Formula  Symmetry  System  experimental value  Theory  Remark  Result
Mg6SnO8  Fm-3m  -  -  LDA+U  doubtful  harmonic mean of the directional hole effective masses 1.521 m_0
VGeS4  I4_1md  -  -  MACE-MPA-0 (machine-learned potential)  -  VRH shear modulus G 26.25 GPa; Young's modulus (Voigt–Reuss–Hill average) 69.55 GPa; highest Gamma-point phonon wavenumber of the calculated cell 358.9 cm-1; polycrystalline Poisson's ratio ν (Hill average) 0.325; speed of sound (longitudinal, polycrystalline) 5.232 km s⁻¹; speed of sound (shear waves, polycrystal) 2.666 km s⁻¹
InAlGa2TeSe3  Cm  +0.8% biaxial strain in the (100) plane  -  HSE06+D3(BJ)  -  calculated E_gap 1.21 eV
InAlTe3  P2_1/m  +3.6% shear strain between [010] and [001]  -  MACE-MPA-0+D3(BJ) (machine-learned potential)  -  E(ε) − E(0) 1.014 meV per atom; stress in shear 0.274 GPa
Sc2YN3  P-3m1  -  -  DFT-LDA  -  enthalpy of formation -2.22 eV/atom
RbTlPdF3Br  Pm  -  -  HSE  -  highest Gamma-point phonon wavenumber of the calculated cell 504.2 cm-1; excess enthalpy over a mechanical mixture of Amm2 Rb2PdF3Br and Amm2 Tl2PdF3Br -0.849 meV per atom
In3PAs2  I4/mmm  -  -  HSE  doubtful: it includes the strain energy of another functional's geometry  enthalpy of formation -0.05 eV/atom
PdRh3  P4/mmm  -  -  GGA-PBEsol  -  enthalpy of formation 0.04 eV/atom
Ga2S2Se  Imm2  -  -  PBEsol+D3  doubtful: it includes the strain energy of another functional's geometry  enthalpy of formation -0.68 eV/atom
γ-GaSe  -  +0.8% uniaxial strain along [11-20]  unstrained GaSe (P63/mmc): volume 24.24 Å³/atom (diffraction)  r²SCAN+D3(BJ)  -  cell volume per atom 24.6 Å³ per atom
Ag3Cd2BiO6  C2/m  -1% biaxial strain in the (010) plane  -  HSE  doubtful  calculated Eg^dir 0.912 eV
Co3Si  P63/mmc  +3% biaxial strain in the (10-10) plane  -  r²SCAN  -  mean density of states in a window of roughly ±0.2 eV centred on EF 0.979 states/eV per atom; E(ε) − E(0) 28.60 meV per atom; average in-plane stress (tensile positive) 14.18 GPa
Pd5InGe  P4/mmm  -  -  GGA-PBEsol  -  stiffness matrix element C33 231.2 GPa; stiffness matrix element C44 70.93 GPa; polycrystalline Poisson's ratio ν (Hill average) 0.344; speed of sound (longitudinal, polycrystalline) 4.804 km s⁻¹; speed of sound (shear waves, polycrystal) 2.343 km s⁻¹; Debye temperature (elastic) 312.4 K
ordered CuIn0.5Ga0.5Se1.5S0.5  Cm  -  -  PET-OMat-S (machine-learned potential)  -  K0 60 GPa
Zr2PdAs3  P-4m2  -  -  r²SCAN+SOC  -  enthalpy of formation -0.94 eV/atom
La4N2Se3  C2/c  -  -  optB88-vdW  -  calculated E_gap 1.52 eV
Pd2AgSn  P4/mmm  on the lattice of Au2AgSn  -  OFR2  -  mean density of states in a window of roughly ±0.2 eV centred on EF 0.404 states/eV per atom
CaMgTe2  P4/mmm  -  -  r²SCAN  -  speed of sound (shear waves, polycrystal) 2.523 km s⁻¹; Debye temperature (elastic) 268.8 K
In6WO12  R-3  -  -  r²SCAN+D3(BJ)-ATM  -  calculated Eg^dir 2.791 eV
ordered In0.6Ga0.2Al0.2Sb  R3m  -  -  PET-OMAD-S (machine-learned potential)  without LO-TO splitting  highest phonon wavenumber at q = 0 (without LO–TO splitting) 303 cm-1
ZrPt5As  P4/mmm  -  -  HSE  -  mean density of states in a window of roughly ±0.2 eV centred on EF 0.261 states/eV per atom
BeZnSe2  P3m1  -3% uniaxial strain along [0001]  -  RS-DDH  -  calculated Eg^dir 3.619 eV
CaZn3SSe3  P3m1  -  -  GGA-PBEsol  -  electron band mass 0.14 m_0
H3SBr  R3m  -1.5% uniaxial strain along [1-100]  -  HSE06+D3  -  calculated E_gap 5.70 eV